Formula  Space group  Case  Method  Remark  Result  lab value
intermetallic CrAg2  Cmcm  using the CrPt2 cell parameters  DFT (r2SCAN)  -  DOS within ~0.2 eV of EF 0.429 states/eV per atom; DOS spin polarization near EF 10.01 %; highest spin magnetic moment among all atomic sites 3.881 Bohr magnetons  -
intermetallic NbRu2Al3  P4/mmm  -  HSE12s  -  calculated electronic band gap 0.00 eV  -
As2La2SSc4  Cm  ε_biax = -0.8% in the (001) plane  DFT (PBEsol)  -  DOS within ~0.2 eV of EF 0.952 states/eV per atom; E(ε) − E(0) 1.018 meV/atom; ⟨σ∥⟩ (tension positive) -0.900 GPa  -
2H-S2W  P63/mmc  shear strain of +3.6% between the [11-20] and [1-100] directions  HSE06+D3  -  calculated minimum direct band gap 2.383 eV; E(ε) − E(0) 7.575 meV/atom; stress in shear 3.739 GPa  S2W (P63/mmc): smallest direct gap = 1.97 eV (roughly, as the A exciton's energy, at an unstated temperature, by spectroscopic ellipsometry, on exfoliated multilayer flakes)
scandium gallium aluminum nitride ScGaAl2N4  C2/m  -  TASK  -  direction-averaged hole mass mh (harmonic mean) 0.545 m_0  -
Fe4Ni3  I4/mmm  -3.6% uniaxial strain along [001], other dimensions held  DFT (r2SCAN)  -  DOS within ~0.2 eV of EF 0.777 states/eV per atom; DOS spin polarization near EF -67.57 %; highest spin magnetic moment among all atomic sites 2.824 Bohr magnetons; E(ε) − E(0) 14.31 meV/atom; uniaxial stress (+ tensile, − compressive) -11.11 GPa  -
intermetallic Ni2AgCu5  Pmm2  -  HISS  -  calculated electronic band gap 0.00 eV  -
NaGaSi  P4/nmm  -  DFT (r2SCAN)  -  density 3.239 g/cc; average nearest-neighbor distance 2.750 Å; cell parameter a 4.128 Å; lattice parameter c 7.268 Å; avg. NN distance at the Ga site (4 neighbors) 2.572 Å  -
In4Al3Sb7  R3m  +3% biaxial strain in the (0001) plane, other dimensions held  DFT (PBEsol)  -  E(ε) − E(0) 19.02 meV/atom; ⟨σ∥⟩ (tension positive) 2.940 GPa  -
intermetallic Cr3Fe3Ga2  Pmmm  -  DFT (r2SCAN)  doubtful  spectral reflectance at 589 nm 54.67 %; 589 nm refractive index 3.919; extinction coefficient k at 589 nm 3.223; 193 nm refractive index 1.480; extinction coefficient k at 193 nm 2.055  -
cesium lead indium chloride CsPbInCl6  P312  ε_biax = -0.75% in the (0001) plane  MACE-MPA-0 (machine-learned potential)  -  E(ε) − E(0) 0.373 meV/atom; ⟨σ∥⟩ (tension positive) -0.199 GPa  -
LuO6SbZn2  R3  -  optB88-vdW  -  calculated electronic band gap 1.85 eV  -
Br5ClCs2Zr  I4mm  -  DFT (r2SCAN)  -  E_f -2.10 eV atom⁻¹  -
sodium scandium silver chloride NaScAg2Cl6  R3  -  optPBE-vdW  doubtful  B0 28 GPa  -
SSe7TiZr3  P3m1  ε_biax = +3.6% in the (0001) plane  rev-vdW-DF2  -  calculated minimum direct band gap 0.186 eV  -
intermetallic Ni6AgAu  P4/mmm  spin-unpolarized  WC  -  DOS within ~0.2 eV of EF 2.424 states/eV per atom  -
NaO5PZr  C2/c  -  SevenNet-0+D3(BJ) (machine-learned potential)  -  volume 12.9 A^3/atom  -
GeO4Sr2  P21/c  -  hybrid DFT (HSE06)  -  calculated electronic band gap 5.50 eV  -
intermetallic AuCd2SnBi  P3m1  -  DFT (PBEsol)  -  volume 25.6 A^3/atom  -
C4H4As8  P21/c  at 6 GPa  r²SCAN+D3(BJ)  -  calculated electronic band gap 0.00 eV  -
neptunium nitride NpN2  Fm-3m  -  hybrid DFT (HSE06)  -  volume 11.8 A^3/atom  volume = 12.57 Å³/atom (298 K, diffraction)
scandium titanium phosphide ScTi3P2  I4mm  -  DFT (r2SCAN)  -  B0 137 GPa  -
intermetallic BaMg2  C2/c  -  DFT (PBEsol)  -  E_f -0.05 eV atom⁻¹  BaMg2 (β): formation enthalpy = -6.3 kJ/mol
In8N7Sb  P-4m2  -  PET-OMAD-S (machine-learned potential)  -  min. optical phonon freq. at Γ (imag. as negative) 56.67 cm-1  -
CsSbF4  C2  on the lattice of CsAsF4  DD-r²SCANH  -  calculated electronic band gap 7.89 eV  -
CdSeO4  Pmn21  on the lattice of CdSO4  DFT (PBEsol)  -  low-frequency dielectric constant 8.9  -
Ba2CaSSe3Sr  C2/m  C2/m-ordered, unlike-pair fraction 42%  hybrid DFT (HSE06)  -  calculated electronic band gap 2.84 eV  -
Ac2H4Se  R-3m  -  DFT (r2SCAN)  -  θD from the mean sound velocity 298.2 K  -
CrB-type GeY  -  -  BEEF-vdW  -  volume 22.9 A^3/atom  -
intermetallic MgIn  C2/m  -  hybrid DFT (HSE06)  -  DOS within ~0.2 eV of EF 0.343 states/eV per atom  -
intermetallic TaV2Ni6Zn3  Cmmm  -  BEEF-vdW  -  volume 12.6 A^3/atom  -
dolomite (C2CaMgO6)  -  -  DFT (PBEsol)  -  min. optical phonon freq. at Γ (imag. as negative) 148.9 cm-1; average high-frequency dielectric constant 2.820; directionally averaged long-wavelength refractive index 1.679; double refraction (ne − no) -0.188  refractive index = 1.62 (dolomite, single average value for birefringent mineral powder), size of the birefringence = 0.179 (dolomite, at 589 nm, uniaxial negative)